{"formula": "N1 Ti1", "xc": "DFT (LDA)", "volume per atom [Å^3/atom]": 9, "experiment": "volume = 9.51 Å³/atom (diffraction)"}